Calculated properties

We ran EAM (force field) on PtCuAl (space group Imm2, No. 44) (remark: doubtful: it relaxed to a cell whose proportions differ from the given one's by over 8%) and found that its lowest optical phonon at the zone centre (negative if imaginary) is 102.8 cm⁻¹.
We ran r2SCAN on V<sub>2</sub>Al<sub>3</sub> (space group C2/m, No. 12) and found that its lowest optical phonon at the zone centre (negative if imaginary) is 200.5 cm⁻¹.
We ran HSE06 on In<sub>3</sub>Al<sub>2</sub>P<sub>3</sub>As<sub>2</sub> (space group Imm2, No. 44) (+2% isotropic strain within the (001) plane) and found that its lowest optical phonon at the zone centre (negative if imaginary) is 51.89 cm⁻¹.
When CaMgGe (space group F-43m) is calculated with PBEsol+D3, the lowest optical phonon at the zone centre (negative if imaginary) is 213.2 cm⁻¹.
When MgZn<sub>4</sub>S<sub>5</sub> (space group I-4m2, No. 119) is calculated with PET-MAD-S 1.6 (machine-learned potential), the lowest optical phonon at the zone centre (negative if imaginary) is 64.74 cm⁻¹, the mean lattice thermal conductivity at 300 K is 19.49 W/(m K), the lattice thermal conductivity across the c axis at 300 K is 22.43 W/(m K) and the mean lattice thermal conductivity at 300 K with a single isotope of each element is 20.53 W/(m K).
In experiments on Ge3N4 (Fd-3m) at ambient pressure, the refractive index is 2.4 (Brillouin scattering combined with laser ultrasonics). When phenacite-type Ge<sub>3</sub>N<sub>4</sub> (P = 5 GPa) is calculated with r2SCAN, the lowest optical phonon at the zone centre (negative if imaginary) is 112.8 cm⁻¹, the mean electronic relative permittivity is 4.689, the long-wavelength refractive index (mean over directions) is 2.166 and the birefringence (extraordinary less ordinary index) is 0.033.
When Cd<sub>5</sub>S<sub>4</sub>Te (space group R3m, No. 160) is calculated with MACE-MPA-0 (machine-learned potential), the lowest optical phonon at the zone centre (negative if imaginary) is 23.80 cm⁻¹.
We ran PBEsol on CdSiF<sub>6</sub> (space group Fm-3m, No. 225) (P = 16 GPa) and found that its lowest optical phonon at the zone centre (negative if imaginary) is -154.3 cm⁻¹, its mean electronic relative permittivity is 2.031, its long-wavelength refractive index (mean over directions) is 1.425 and its birefringence (extraordinary less ordinary index) is 0.000.
We ran PBEsol on Ti<sub>2</sub>CuGe (space group P4/mmm, No. 123) (+1% isotropic strain within the (001) plane) and found that its lowest optical phonon at the zone centre (negative if imaginary) is 112.2 cm⁻¹.
When ThOHI (space group R-3m) is calculated with HSE06+D3(BJ), the lowest optical phonon at the zone centre (negative if imaginary) is 53.22 cm⁻¹.
When AgAl<sub>3</sub>As<sub>2</sub>Te<sub>2</sub> (space group P-4m2, No. 115) (+1.6% biaxial strain in (100), no Poisson relaxation) is calculated with PBEsol, the lowest optical phonon at the zone centre (negative if imaginary) is 34.52 cm⁻¹.
When Cs<sub>6</sub>OTe<sub>2</sub> (space group P-3m1, No. 164) is calculated with PBEsol+D4, the lowest optical phonon at the zone centre (negative if imaginary) is 20.99 cm⁻¹, the mean electronic relative permittivity is 4.728, the long-wavelength refractive index (mean over directions) is 2.175 and the birefringence (extraordinary less ordinary index) is 0.014.